Simulation summary

Q: What does LDA give for Li2TeO3 (Cc)?
A: The lattice parameter a is 5.414 Å, the b is 9.251 Å, the unit cell dimension c is 6.119 Å, the mass per unit volume is 4.471 g/cm³, the mean NN distance is 1.910 Å and the cell angle beta (conventional cell) is 113.3 degrees.

Task: estimate the WC result for ordered Al₀.₅Ga₀.₅P (P-4m2, tetragonal) (1/1 superlattice).
Answer: cell volume per atom 20.6 Å^3/atom

Q: What does PET-OMat-S (machine-learned potential) give for CsTaS3 (P63mc)?
A: The enthalpy of formation is -1.17 eV/atom.

Q: What does PBE give for HfZrCN (P-6m2, hexagonal) (4/4 superlattice)?
A: The mass per unit volume is 9.897 g/cm³, the mean NN distance is 2.283 Å, the lattice parameter a is 3.228 Å, the unit cell dimension c is 22.00 Å, the avg. distance from N to its 6 NNs is 2.324 Å and the avg. distance from C to its 6 NNs is 2.309 Å.

Q: What does r²SCAN give for CoNiTe₄ (P-3m1, trigonal) (1/1 superlattice)?
A: The average DOS within approximately ±0.4 eV of the Fermi level is 0.417 states/eV per atom.

Task: estimate the LDA result for a two-dimensional crystal of ScGe₂SbS₅ (remark: doubtful: it includes the strain energy of another functional's geometry).
Answer: enthalpy of formation -0.86 eV/atom

Q: What does PBEsol give for LaYBr₃Cl₃ (P-6, hexagonal) (1/1 superlattice)?
A: The reciprocal of the direction-averaged inverse hole effective mass is 0.897 m0.

Task: estimate the r²SCAN+rVV10 result for TaNbCN (P321, trigonal) (1/1 superlattice).
Answer: average DOS within approximately ±0.4 eV of the Fermi level 0.347 states/eV per atom

Q: What does PBE+rVV10L give for a two-dimensional crystal of HfSeTe (2L, parallel orientation, Te eclipsing Te) (remark: doubtful)?
A: The E_vac − E_F is 4.88 eV.

In the lab, AlAs (F-43m) shows a volume of 22.67 Å³/atom (diffraction).
Task: estimate the MACE-MPA-0 (machine-learned potential) result for AlAs (aluminum arsenide) (P6₃mc, hexagonal).
Answer: cell volume per atom 18.5 Å^3/atom

Q: What does PBEsol give for ordered In₀.₂₅Al₀.₇₅As (Amm2, orthorhombic) (remark: doubtful)?
A: The m_e* is 0.10 m0.

Task: estimate the HSEsol result for a two-dimensional crystal of InScSTe₂ (two monolayers stacked with a 180° twist, sulfur above indium) (remark: doubtful).
Answer: ionisation energy 4.95 eV

Task: estimate the PBEsol result for Zn₄Se₂TeS (Pm, monoclinic) (1/1 superlattice).
Answer: reciprocal of the direction-averaged inverse hole effective mass 0.267 m0

As measured, AgCl (Fm-3m) has a volume of 21.33 Å³/atom (diffraction).
Task: estimate the r²SCAN+D3(BJ) result for rock-salt silver chloride (Fm-3m, cubic).
Answer: cell volume per atom 20.8 Å^3/atom

Task: estimate the LAK result for a sheet of InGaS2 (remark: doubtful).
Answer: ionisation energy 6.96 eV

Q: What does PBE give for Bi₂ScFeO₆ (R3, rhombohedral) (1/1 superlattice) (remark: doubtful)?
A: The m_e* is 3.81 m0.